Computed values

C4H3N3 (Pc), +1.5% uniaxial strain along [001] / r²SCAN+D3(BJ) (remark: doubtful) / hole mass (harmonic mean over directions) 5.421 m_e
BaCo2Ge (P63/mmc), at 1.5 GPa / LDA / density of states within about 0.2 eV of the Fermi level 1.247 states/eV per atom / spin polarisation near the Fermi level -48.83 % / largest spin moment on one atom 0.557 μB
InFe₄Hf₃ (#166) / rVV10 / computed band gap 0.00 eV
NiAuRb₂F₆ (#225) / LAK / density of states within about 0.2 eV of the Fermi level 0.174 states/eV per atom / spin polarisation near the Fermi level 100 % / largest spin moment on one atom 1.532 μB
AlNiMnNb (#216) / r2SCAN / density of states within about 0.2 eV of the Fermi level 0.766 states/eV per atom / mean Fermi velocity 2.863 10⁵ m/s / shear modulus (Hill average) 80.54 GPa / Young's modulus (Hill average) 213.4 GPa / elastic constant C11 264.1 GPa / elastic constant C12 172.2 GPa
MnPt₃Fe₄ (#47) / r²SCAN+SOC / density of states within about 0.2 eV of the Fermi level 0.581 states/eV per atom / largest spin moment on one atom 3.827 μB / largest orbital moment on one atom, in size 0.071 μB
Mg4Rh2IrAu (R-3m) / r2SCAN / formation energy -0.53 eV per atom
NiO (I4/mmm), spins up-up-down / LDA (remark: doubtful) / energy relative to the parallel start -58.73 meV per Ni atom
SnMg₂Se₄ (#121) / HSE06 / bulk modulus 26 GPa
Heusler GaCo₂Ti / PBEsol+DMFT / computed band gap 0.00 eV
ordered Ta₁.₅Nb₀.₅O₃ (#2), -2.4% axial strain in the [100] direction / PBEsol / volume 13.3 Å³ per atom
VTa₃C₄ (#221) / TASK / density of states within about 0.2 eV of the Fermi level 0.422 states/eV per atom
ordered Ta₁.₅Nb₀.₅Ru (#12) / PBEsol / formation energy -0.25 eV per atom
NiPdSb₄ (#123) / TM / computed band gap 0.00 eV
Li₃PtNb₂ (#25) / SCAN / density of states within about 0.2 eV of the Fermi level 0.543 states/eV per atom
Co₅Ru₄ (#139) / PBEsol / formation energy 0.15 eV per atom
ZrHfGe₂O₈ (#111) / r2SCAN / formation energy -2.57 eV per atom
La₄PTe₃ (#139) / HSE12s / computed band gap 0.00 eV
C4H8N10O8 (P-1) / r²SCAN+D3(BJ) / lattice constant a 5.763 Å / lattice constant b 7.298 Å / lattice constant c 8.182 Å / density 1.898 g/cm³ / mean distance to the nearest neighbour 1.197 Å / shortest distance from C to its first shell of neighbours 1.312 Å; vs experiment: a = 5.769, b = 7.321, c = 8.406 Å (single crystal, 296 K, single-crystal X-ray diffraction, on the paper's own axes)
SnIn₂S₅ (#1) / AM05 / electron effective mass 0.30 electron masses
TaSi7C8 (P3m1) / r2SCAN / formation energy -0.26 eV per atom
Pd₃MnHf₄ (#123) / PET-OMat-S (machine-learned potential) (remark: without LO-TO splitting) / highest zone-center phonon 217 cm⁻¹
HfZrTiSe6 (P312) / r²SCAN+D3(BJ) / volume 24.2 Å³ per atom
Al₅Pt₂Co₂Rh (#123) / LAK / density of states within about 0.2 eV of the Fermi level 0.374 states/eV per atom / spin polarisation near the Fermi level -3.71 % / largest spin moment on one atom 1.026 μB